Crystal & Space group & Case & Functional & Remark & Mean atomic volume [Å3/atom] & experimental value \\
\hline
YCoGe & P6$_3$/mmc, hexagonal & - & DFT-PBEsol & - & 17.4 & - \\
CrFe$_2$Co & I$\bar{4}$m2, tetragonal & - & MACE-MPA-0 (machine-learned potential) & - & 10.9 & - \\
Sr$_6$AsP$_2$At$_3$ & C2/m, monoclinic & ordering with C2/m symmetry, 33% of pairs unlike & PET-MAD-S 1.6 (machine-learned potential) & - & 37.2 & - \\
HfMo$_3$N$_4$ & C2/m, monoclinic & uniaxial [001] strain of -2% & PET-OMAD-S (machine-learned potential) & - & 10.2 & - \\
Ca2CoO3Br & P4/nmm & - & HSE06+D3(BJ) & - & 14.0 & - \\
CaSnSb2O8 & C2/m & - & DFT-PBEsol & doubtful: it relaxed to a cell whose proportions differ from the given one's by over 8% & 12.6 & - \\
Sn$_2$PtS$_3$Se$_3$ & P3m1, trigonal & under 4.5 GPa & r2SCAN+D3(BJ) & - & 20.8 & - \\
In$_5$GaNAs$_5$ & Cm, monoclinic & under 2 GPa & PET-OMat-S (machine-learned potential) & - & 25.1 & - \\
Y2Ni4AlGe3 & P-4m2 & +1.5% uniaxial strain along [100] & DFT-HSE06 & - & 15.9 & - \\
TiCuNi$_3$Al & Amm2, orthorhombic & - & MACE-MPA-0 (machine-learned potential) & - & 12.2 & - \\
Cu$_4$STe$_3$ & P4mm, tetragonal & - & r2SCAN+rVV10 & - & 21.0 & - \\
4H-SnS2 & P63mc & +1% uniaxial strain along [11-20] & MACE-MPA-0+D3(BJ) (machine-learned potential) & - & 22.3 & - \\
NbSn$_2$SSe$_5$ & P3m1, trigonal & under 3 GPa & rev-vdW-DF2 & - & 22.5 & - \\
AgAlO$_2$ & P6$_3$/mmc, hexagonal & - & DFT-r2SCAN & - & 11.0 & volume 11.09 Å³/atom (diffraction) \\
Y2Ru3Cu & R-3m & +1.2% biaxial strain in the (0001) plane & PET-MAD-S 1.6 (machine-learned potential) & - & 17.7 & - \\
zinc blende CdS & - & uniaxial [110] strain of +3% & Stillinger-Weber (force field) & - & 25.3 & unstrained CdS (F-43m): volume 24.81 Å³/atom (diffraction) \\
GdYP$_2$ & R$\bar{3}$m, rhombohedral & - & DFT-PBEsol & - & 22.3 & - \\
Pb$_3$Si$_3$N$_8$ & P$\bar{6}$, hexagonal & (0001) biaxial strain, ε = +1.6% & MS1 & - & 14.3 & - \\
PbHgSe$_2$ & P4/mmm, tetragonal & - & PET-OMat-S (machine-learned potential) & - & 27.4 & - \\
SrPbW$_2$S$_8$ & I$\bar{4}$, tetragonal & - & DFT-r2SCAN & - & 26.1 & - \\
PbNb$_6$S$_{16}$ & Amm2, orthorhombic & under 2 GPa & DFT-r2SCAN & - & 22.1 & - \\
SnZnSeTe & Cc, monoclinic & - & DFT-r2SCAN & doubtful: it relaxed to a cell whose proportions differ from the given one's by over 8% & 29.4 & - \\
ZnSb$_2$O$_6$ & C2/m, monoclinic & under 5 GPa & DFT-r2SCAN & - & 11.7 & ZnSb2O6 (P42/mnm) at ambient pressure: volume 11.19 Å³/atom (diffraction) \\
BaAg2GeSe2Te2 & Fmm2 & - & PET-OMAD-S (machine-learned potential) & - & 28.5 & - \\